{"formula": "tetragonal HfSnSi2O8", "sg": "I-4m2", "xc": "LAK", "E_form [eV per atom]": -2.98}
{"formula": "brownmillerite Sr2In2O5", "case": "-0.8% equibiaxial strain in (100)", "xc": "PBE0", "computed bandgap [eV]": 2.99}
{"formula": "orthorhombic TiZr3Rh4", "sg": "Pmmm", "xc": "PET-OMat-S (machine-learned potential)", "E_form [eV per atom]": -0.74}
{"formula": "rhombohedral Sb2Te3", "sg": "R-3c", "measured": "Sb2Te3 (R-3m): longitudinal speed of sound 2900 m/s (bulk reference value), transverse speed of sound 1.75 km/s (polycrystal, 300 K, resonant ultrasound), Debye temperature 160 K (approximate value)", "xc": "PET-OMAD-S (machine-learned potential)", "remark": "doubtful: the cell is unstable against strain in DFT", "elastic stiffness constant C44 [GPa]": 12.21, "Poisson's ratio from the Hill-averaged bulk and shear moduli": 0.389, "longitudinal sound velocity v_l (polycrystalline) [km s⁻¹]": 2.869, "transverse acoustic velocity v_T in polycrystalline form [km s⁻¹]": 1.222, "Θ_D (elastic) [K]": 125.9}
{"formula": "rhombohedral CsOsF6", "sg": "R-3m", "xc": "r2SCAN+SOC", "net magnetic moment μ [μB per atom]": 0.36}
{"formula": "Pb4GaTaO8", "sg": "Cmmm", "case": "at 2 GPa", "xc": "r²SCAN", "V/N [Å³/atom]": 14.2}
{"formula": "orthorhombic Cu2HgSnS2Se2", "sg": "Ama2", "xc": "HSE06", "computed bandgap [eV]": 0.27}
{"formula": "trigonal CoAg2PdIn2", "sg": "P3m1", "xc": "PET-OMat-S (machine-learned potential)", "arithmetic mean of the Voigt and Reuss shear moduli [GPa]": 19.80, "Hill-averaged Young's modulus [GPa]": 55.62, "elastic stiffness constant C11 [GPa]": 154.5, "elastic stiffness constant C12 [GPa]": 82.95, "elastic stiffness constant C13 [GPa]": 60.49, "elastic stiffness constant C33 [GPa]": 158.1}
{"formula": "rhombohedral Ti2InN", "sg": "R-3m", "xc": "RPA@PBEsol", "remark": "doubtful: it includes the strain energy of another functional's geometry", "E_form [eV per atom]": -1.07}
{"formula": "cubic Ru5Ni3", "sg": "Im-3m", "xc": "PBEsol+DMFT", "computed bandgap [eV]": 0.00}
{"formula": "orthorhombic KAlTe2", "sg": "Immm", "xc": "SCAN+rVV10", "E_form [eV per atom]": -0.80}
{"formula": "orthorhombic CuPtNi2Al2", "sg": "Amm2", "xc": "v2-sregTM", "electronic DOS in a window of about ±0.2 eV centered on the Fermi energy [states/eV per atom]": 0.430}
{"formula": "RuRh4Si5", "sg": "Cmmm", "xc": "vdW-DF2", "electronic DOS in a window of about ±0.2 eV centered on the Fermi energy [states/eV per atom]": 0.612}
{"formula": "orthorhombic InGaS3", "sg": "Cmc21", "measured": "InGaS3 (P61): band gap 2.73 eV (imaging spectroscopic ellipsometry)", "xc": "r2SCAN+D3(BJ)", "computed bandgap [eV]": 2.29}
{"formula": "tetragonal Cu2NiSn", "sg": "P4/nmm", "case": "lattice fixed to that of Ag2NiSn", "xc": "vdW-DF-C09", "electronic DOS in a window of about ±0.2 eV centered on the Fermi energy [states/eV per atom]": 0.554}
{"formula": "monoclinic MgZn7O8", "sg": "Cm", "case": "-0.8% equibiaxial strain in (100)", "xc": "r²SCAN", "distance from O to its farthest first-shell neighbor [Å]": 1.984, "out-of-plane strain ε_⊥ for the (100) orientation [%]": 0.950}
{"formula": "tetragonal Mg2CdHgTe4", "sg": "I-4", "case": "+3% equibiaxial strain in (001)", "xc": "GLLB-SC", "hole eff. mass (directional harmonic avg.) [m₀]": 0.353}
{"formula": "orthorhombic IrNi3Ge2Si2", "sg": "Amm2", "xc": "PBEsol", "electronic DOS in a window of about ±0.2 eV centered on the Fermi energy [states/eV per atom]": 0.192}
{"formula": "orthorhombic Cd4OS3", "sg": "Pmn21", "case": "uniaxial [100] strain of +3%", "xc": "r²SCAN", "computed minimum direct band gap [eV]": 1.129}
{"formula": "orthorhombic W2Nb3Ni", "sg": "Pmmm", "xc": "HSE06", "electronic DOS in a window of about ±0.2 eV centered on the Fermi energy [states/eV per atom]": 0.741}
{"formula": "orthorhombic Ga2Se3", "sg": "Pnma", "case": "lattice fixed to that of Sb2Se3", "measured": "unstrained Ga2Se3 (F-43m): refractive index 2.7 (Wemple-DiDomenico fit to the index from reflectance below the gap)", "xc": "mBEEF", "photon energy at which the absorption coefficient reaches 10 μm⁻¹ [eV]": 2.324, "reflectance at 589 nm [%]": 26.86, "index of refraction at 589 nm": 3.115, "optical constant k at λ = 589 nm": 0.321}
{"formula": "CB4Cl6O", "sg": "R3m", "case": "at 1 GPa", "xc": "HSE06+D3", "computed bandgap [eV]": 5.34}
{"formula": "CdCl2", "case": "isolated sheet", "xc": "LDA", "computed minimum direct band gap [eV]": 3.884}
{"formula": "orthorhombic ZrNbW", "sg": "Imma", "case": "lattice fixed to that of ZrVW", "xc": "r²SCAN", "electronic DOS in a window of about ±0.2 eV centered on the Fermi energy [states/eV per atom]": 0.838}